First-principles data

## CdZn3S4 (Pm)
PET-OMat-S (machine-learned potential) results
cell volume per atom: 21.6 Å³ per atom

## K2YTe2F (Cmmm)
GGA-PBE results
ΔH_f: -1.75 eV/atom

## AgSbTi2O6 (R3)
HSE results
calculated bandgap energy: 3.46 eV

## CuPt-ordered InAlP2 (R3m), +1.5% uniaxial strain along [11-20]
PET-OMat-S+D3(BJ) (machine-learned potential) results
cell volume per atom: 22.9 Å³ per atom

## Cd6SSe2Te3 (Cm), (001) biaxial strain, ε = -0.75%
Stillinger-Weber (force field) results
cell volume per atom: 29.9 Å³ per atom

## ZnIn2SiO6 (I4/m)
PBE0@PBE results
remark: doubtful: the step to a band edge, which was taken from another method's bands, may not hold here
calculated bandgap energy: 2.85 eV

## CsRe2P2 (I4/mmm), at the lattice parameters of CsMn2P2
PET-OMat-S (machine-learned potential) results
frequency of the lowest Γ-point optical mode (negative values denote imaginary frequencies): 68.81 cm-1

## Ni2AuIn3 (Cccm), at 5 GPa
SevenNet-l3i5 (machine-learned potential) results
cell volume per atom: 18.6 Å³ per atom

## TaNbO5 (Pmn21)
GGA-PBE results
electron band mass: 0.61 m0

## MnBi2Se2Te2 (R3m)
rev-vdW-DF2 results
cell volume per atom: 28.7 Å³ per atom

## SnGe3Si2N8 (Pm)
GGA-PBEsol results
length of lattice vector a: 8.026 angstrom
b: 3.077 angstrom
c-axis lattice parameter: 8.060 angstrom
theoretical density: 4.837 g/cm³
mean nearest-neighbour distance: 1.798 angstrom
β angle of the conventional unit cell: 119.5 °

## In4Ga4SSe7 (P3m1), pressurized to 2 GPa
HSE06@PBE results
calculated smallest valence-to-conduction band gap at the same k-point: 1.153 eV

## Ir2Pb2O7 (Fd-3m), +2% biaxial strain in the (111) plane, other dimensions held
GGA-PBEsol results
remark: doubtful: the gap is so narrow that the bands may be crossed or inverted
calculated bandgap energy: 0.12 eV

## orthorhombic BTO
GGA-PBE results
electron band mass: 0.74 m0
observed: BaTiO3 (P4mm): electron mass 6.5 m_e

## Mo (Im-3m)
MEAM (force field) results
cell volume per atom: 15.6 Å³ per atom
observed: volume 15.58 Å³/atom (diffraction)

## ZrWO4 (P2/c)
r²SCAN results
remark: doubtful: it includes the strain energy of another functional's geometry
ΔH_f: -2.61 eV/atom

## Ga2AlPAs2 (P3m1), +0.5% biaxial strain in the (0001) plane
GW (G₀W₀@PBE) results
calculated bandgap energy: 1.42 eV

## zinc-blende silicon carbide
GGA-PBEsol results
remark: without LO-TO splitting
ω_max(Γ): 786 cm-1
observed: highest zone-centre phonon 797.5 cm⁻¹ (3C (zinc blende), 292 K, FTIR reflectance)

## MnTiO2Br2 (Pmm2), +2% axial strain in the [100] direction
r²SCAN results
highest spin magnetic moment among all atomic sites: 4.452 μ_B

## In2ZrN2S2 (P-6m2)
HSE results
calculated bandgap energy: 0.18 eV

## InAl2BP4 (P3m1), +0.75% axial strain in the [0001] direction
PET-OMAD-S (machine-learned potential) results
elastic strain energy: 0.627 meV atom⁻¹
σ_uniaxial (tensile > 0): 1.372 GPa

## zinc telluride, (001) biaxial strain, ε = -1%
bond-order (force field) results
elastic strain energy: 1.185 meV atom⁻¹
mean in-plane stress (negative in compression): -0.704 GPa

## In2AlGaAs4 (Pm), +0.5% uniaxial strain along [100]
SevenNet-l3i5 (machine-learned potential) results
elastic strain energy: 0.139 meV atom⁻¹
σ_uniaxial (tensile > 0): 0.340 GPa

## AlCNi3 (Pm-3m), (001) biaxial strain, ε = -1.5%
GGA-PBEsol results
cell volume per atom: 10.2 Å³ per atom